DFT results

At the r²SCAN level, Al6Co2RhRu3 (Cmmm, No. 65) (under biaxial strain of +1.6% in the (001) plane) shows an a-axis length of 5.936 Å, a lattice constant b of 17.79 Å, a unit-cell edge length c of 2.934 Å, a density of 7.351 g/cm³, a mean distance to the closest neighbouring atom of 2.540 Å and a shortest Co–X distance (X in the first shell) of 2.522 Å.
According to GGA-PBE, rutile O2Sn (P42/mnm, No. 136) (under biaxial strain of -3% in the (001) plane) has an a-axis length of 4.676 Å, a unit-cell edge length c of 3.312 Å, a density of 6.914 g/cm³, a mean distance to the closest neighbouring atom of 2.031 Å, a shortest O–X distance (X in the first shell) of 2.031 Å and a first-shell O bond distance (max.) of 2.090 Å. Experimentally, unstrained O2Sn (P42/mnm) has a density of 7 g/cm³ (288 to 298 K). Experimentally, unstrained O2Sn (rutile, P42/mnm) has a = 4.737, c = 3.186 Å (diffraction).
At the PBE+U level, NaMnTi2F11 (C2/m) shows an a-axis length of 9.020 Å, a lattice constant b of 6.713 Å, a unit-cell edge length c of 7.520 Å and an angle between the a and c axes of the conventional cell of 115.6 °.
According to GGA-PBEsol, Sr3Ca3Au2Hg2 (Amm2) (+1% biaxial strain in the (001) plane) has an a-axis length of 4.350 Å, a lattice constant b of 11.90 Å, a unit-cell edge length c of 11.84 Å, a density of 6.386 g/cm³, a mean distance to the closest neighbouring atom of 3.182 Å and a shortest Sr–X distance (X in the first shell) of 3.241 Å.
At the GGA-PBEsol level, Al8Cu2IrNi5 (Cmmm, No. 65) shows an a-axis length of 5.827 Å, a lattice constant b of 8.213 Å, a unit-cell edge length c of 8.199 Å, a density of 7.013 g/cm³, a mean distance to the closest neighbouring atom of 2.497 Å and a shortest Cu–X distance (X in the first shell) of 2.513 Å.
According to GGA-PBEsol, Hf2N6TiZr3 (Cm, No. 8) (under biaxial strain of +1% in the (001) plane) has an a-axis length of 10.63 Å, a lattice constant b of 3.200 Å, a unit-cell edge length c of 8.968 Å, a density of 9.225 g/cm³, a mean distance to the closest neighbouring atom of 2.215 Å and a shortest N–X distance (X in the first shell) of 2.184 Å.
At the GGA-PBEsol level, CoNiSi4 (P4/mmm, No. 123) (under biaxial strain of +3% in the (001) plane) shows an a-axis length of 3.888 Å, a unit-cell edge length c of 5.164 Å, a density of 4.891 g/cm³, a mean distance to the closest neighbouring atom of 2.328 Å, a shortest Ni–X distance (X in the first shell) of 2.343 Å and a first-shell Ni bond distance (max.) of 2.343 Å.
According to rev-vdW-DF2, MoPtSe4 (P2/m, No. 10) (1 GPa) has an a-axis length of 5.390 Å, a lattice constant b of 3.526 Å, a unit-cell edge length c of 6.557 Å, a density of 8.089 g/cm³, a mean distance to the closest neighbouring atom of 2.538 Å and an average distance from the Se site to its 3 nearest neighbors of 2.546 Å.
At the PBE+D3(BJ) level, ordered Ta0.5Nb0.5S2 (P-3m1, No. 164) shows an a-axis length of 3.325 Å, a unit-cell edge length c of 23.07 Å, a density of 6.047 g/cm³ and a mean distance to the closest neighbouring atom of 2.466 Å.
At the GGA-PBE level, Co2IrRu (C2/m, No. 12) (under uniaxial strain of -0.8% in the [010] direction) shows an a-axis length of 8.509 Å, a lattice constant b of 2.617 Å, a unit-cell edge length c of 4.588 Å, a density of 13.58 g/cm³, a mean distance to the closest neighbouring atom of 2.581 Å and a shortest Co–X distance (X in the first shell) of 2.577 Å.
According to PBE+D3(BJ), MoSe4Ti (Pmma, No. 51) (3 GPa) has an a-axis length of 12.10 Å, a lattice constant b of 3.291 Å, a unit-cell edge length c of 5.785 Å, a density of 6.627 g/cm³, a mean distance to the closest neighbouring atom of 2.514 Å and a shortest Ti–X distance (X in the first shell) of 2.514 Å.
At the GGA-PBEsol level, MoNbSi6Ti (P2, No. 3) (under biaxial strain of +1.2% in the (001) plane) shows an a-axis length of 4.748 Å, a lattice constant b of 6.571 Å, a unit-cell edge length c of 4.695 Å, a density of 5.317 g/cm³, a mean distance to the closest neighbouring atom of 2.555 Å and a shortest Nb–X distance (X in the first shell) of 2.610 Å.
According to GGA-PBE, Rh2Ru3 (C2/m, No. 12) has an a-axis length of 16.61 Å, a lattice constant b of 2.720 Å, a unit-cell edge length c of 6.391 Å, a density of 12.19 g/cm³, a mean distance to the closest neighbouring atom of 2.645 Å and an angle between the a and c axes of the conventional cell of 106.2 °.
At the GGA-PBEsol level, Pb2HfNbO6 (P4/mmm) (+1.2% biaxial strain in the (110) plane) shows an a-axis length of 4.071 Å, a unit-cell edge length c of 8.256 Å, a density of 9.489 g/cm³, a mean distance to the closest neighbouring atom of 2.196 Å, a shortest Nb–X distance (X in the first shell) of 2.030 Å and a first-shell Nb bond distance (max.) of 2.036 Å.
At the PBE+D3(BJ) level, S8Ta3W (Imm2, No. 44) (under biaxial strain of -1.2% in the (010) plane) shows an a-axis length of 3.229 Å, a lattice constant b of 23.56 Å, a unit-cell edge length c of 5.596 Å, a density of 7.671 g/cm³, a mean distance to the closest neighbouring atom of 2.436 Å and a shortest S–X distance (X in the first shell) of 2.415 Å.
According to GGA-PBEsol, Se7Te5 (P1, No. 1) has an a-axis length of 5.507 Å, a lattice constant b of 8.204 Å, a unit-cell edge length c of 8.287 Å, a density of 6.075 g/cm³, a mean distance to the closest neighbouring atom of 2.562 Å and a shortest Se–X distance (X in the first shell) of 2.467 Å.